When TiMoN in C2, no. 5 is calculated with PBEsol, the mean atomic volume is 11.8 Å3/atom. We ran PBE+D3(BJ) on ReTiS2Se2 in P3m1, no. 156 (at 1.5 GPa) and found that its cell parameter a is 3.301 Å, its length of lattice vector c is 11.68 Å, its ρ_calc is 6.873 g/cm^3, its mean NN distance is 2.436 Å and its mean bond length between the Ti site and its 6 nearest neighbours is 2.468 Å. We ran PBE on Mn3Ni3Sn2 in Pm, no. 6 (+2.4% uniaxial strain along [100], other dimensions held) and found that its mean NN distance is 2.567 Å, its minimum first-shell distance around Mn is 2.497 Å and its maximum first-shell bond length around manganese is 3.066 Å. We ran PBE on a sheet of CdF2 (+0.8% uniaxial strain along a shortest lattice vector) and found that its lowest q = 0 optical phonon frequency ν_opt (minus sign if imaginary) is 225.8 1/cm. When MgZnO2 in C2/m (+3% uniaxial strain along [010], other dimensions held) is calculated with r2SCAN, the mean NN distance is 2.113 Å, the minimum first-shell distance around Zn is 2.116 Å and the maximum first-shell bond length around zinc is 2.167 Å. When InGa4AsSb4 in R3m, no. 160 is calculated with rVV10 (remark: doubtful), the D(E) averaged from about 0.2 eV below to about 0.2 eV above EF is 0.061 states/eV per atom. Experiment gives unstrained CuInSe2 (I-42d) a band gap of 1.04 eV (298 K). When chalcopyrite CuInSe2 (-1% uniaxial strain along [001]) is calculated with PBEsol, the calculated band gap Eg is 0.00 eV. In experiments on Ge2SSe (alloy, Pnma), the smallest direct gap is 1.38 eV (polarised absorption and photoreflectance). When Ge2SSe in Pmn2_1, no. 31 is calculated with HSE06@PBE, the calculated smallest direct gap is 1.632 eV. When CaPbV2O6 in Amm2, no. 38 is calculated with r2SCAN, the total magnetic moment per atom is 0.00 μB/atom. Experiment gives Ti (fcc, Fm-3m) a = 4.116 Å (film, nanostructure, nanocrystalline, ECR plasma sputtered on NaCl, X-ray and electron diffraction). Experiment gives Ti (hex, P63/mmc) a density of 4.51 g/cm³. We ran PBE on Ti in Fm-3m and found that its cell parameter a is 4.106 Å, its ρ_calc is 4.593 g/cm^3 and its mean NN distance is 2.903 Å. When Ba3HfZr2O9 in Cmmm, no. 65 (+3% biaxial strain in the (001) plane, other dimensions held) is calculated with PET-OMAD-S (machine-learned potential), the E(ε) − E(0) is 28.80 meV atom⁻¹ and the mean in-plane stress σ∥ (positive = tensile) is 9.798 GPa. We ran PBE+D3(BJ) on a two-dimensional crystal of Ga2STe2 and found that its D(E) averaged from about 0.2 eV below to about 0.2 eV above EF is 0.356 states/eV per atom. We ran LDA on TlInGeCl3I3 in R3m, no. 160 (-2% biaxial strain in the (0001) plane) and found that its calculated band gap Eg is 0.00 eV. We ran PBE on W2Co9Ni12B6 in Fm-3m, no. 225 and found that its calculated lowest unoccupied minus highest occupied band energy on the Brillouin-zone sampling grid (can exceed the band gap, 0 if smaller than 0.1 eV) is 0.00 eV. We ran r2SCAN on a two-dimensional crystal of SnBiInTe4 (remark: doubtful) and found that its conduction band minimum below the vacuum level is 4.51 eV. We ran PBEsol on WC-type MoP (+1.2% biaxial strain in the (0001) plane) and found that its D(E) averaged from about 0.2 eV below to about 0.2 eV above EF is 0.415 states/eV per atom, its average vF is 5.934 10⁵ m/s, its E(ε) − E(0) is 4.749 meV atom⁻¹ and its mean in-plane stress σ∥ (positive = tensile) is 4.559 GPa. We ran r2SCAN+rVV10 on HgSO4 in F-43m, no. 216 (remark: doubtful: the cell is unstable against strain in DFT) and found that its elastic constant C11 is 55.83 GPa, its elastic constant C12 is 59.71 GPa and its elastic constant C44 is -8.69 GPa. We ran WC on NaAgSe in I4/mmm, no. 139 and found that its calculated band gap Eg is 1.49 eV. Experimentally, BN (hexagonal, P63/mmc) at ambient pressure has a band gap of 5.95 eV (single crystal, direct, estimated from experiment). When h-BN (at 4 GPa) is calculated with GW (G0W0@LDA), the calculated band gap Eg is 4.42 eV. We ran PBEsol on BaMnO3 in R3m, no. 160 and found that its total magnetic moment per atom is 0.20 μB/atom. We ran HSEsol on MoSTe in R3m, no. 160 (-1.2% biaxial strain in the (0001) plane) and found that its calculated band gap Eg is 0.79 eV. We ran PBEsol on Ca3ZrHf2O9 in P4/mmm and found that its ρ_calc is 5.800 g/cm^3, its mean NN distance is 2.207 Å, its cell parameter a is 4.081 Å, its length of lattice vector c is 12.25 Å and its mean bond length between the Ca site and its 12 nearest neighbours is 2.886 Å. We ran PBEsol on BaCuPbO4 in I4mm (+2.25% biaxial strain in the (100) plane) and found that its mean atomic volume is 14.1 Å3/atom. We ran PBE on Sb3AlB2P6 in P31m, no. 157 and found that its ρ_calc is 4.093 g/cm^3, its mean NN distance is 2.221 Å, its cell parameter a is 6.246 Å, its length of lattice vector c is 7.201 Å and its mean bond length between the Sb site and its 4 nearest neighbours is 2.792 Å. When MgCd2PAs in P3m1, no. 156 (+2.4% uniaxial strain along [11-20]) is calculated with MACE-MPA-0 (machine-learned potential), the lowest q = 0 optical phonon frequency ν_opt (minus sign if imaginary) is 53.82 1/cm. We ran r2SCAN on Li2MgSb in P6_3/mmc, no. 194 and found that its D(E) averaged from about 0.2 eV below to about 0.2 eV above EF is 0.386 states/eV per atom. When HfTeO4 in Cmmm, no. 65 is calculated with SevenNet-l3i5 (machine-learned potential), the mean atomic volume is 13.7 Å3/atom. When InGaAl2Sb4 in P1, no. 1 (Cm order with 54% unlike pairs) is calculated with r2SCAN, the cell parameter a is 4.427 Å, the cell parameter along the b axis is 7.668 Å, the length of lattice vector c is 7.674 Å, the ρ_calc is 4.905 g/cm^3 and the mean NN distance is 2.683 Å. We ran PBEsol on NbMoN2 in P-3m1, no. 164 (-2% uniaxial strain along [0001]) and found that its D(E) averaged from about 0.2 eV below to about 0.2 eV above EF is 0.394 states/eV per atom. When LaYTe3 in P3m1 is calculated with PBEsol (remark: without LO-TO splitting), the top zone-centre optical mode is 157 1/cm. When MgIn3 in I4/mmm, no. 139 is calculated with LDA, the D(E) averaged from about 0.2 eV below to about 0.2 eV above EF is 0.400 states/eV per atom, the average vF is 12.78 10⁵ m/s, the polycrystalline shear modulus in the Voigt-Reuss-Hill approximation is 8.01 GPa, the Hill Young's modulus EH is 22.74 GPa, the ΔE relative to P4/mmm is -6.15 meV atom⁻¹ and the Hill-averaged Poisson ratio is 0.419. We ran PBEsol on Ba2CoZnS4 in P4/mmm, no. 123 and found that its D(E) averaged from about 0.2 eV below to about 0.2 eV above EF is 0.454 states/eV per atom and its spin polarisation in the vicinity of the Fermi level is -69.94 %.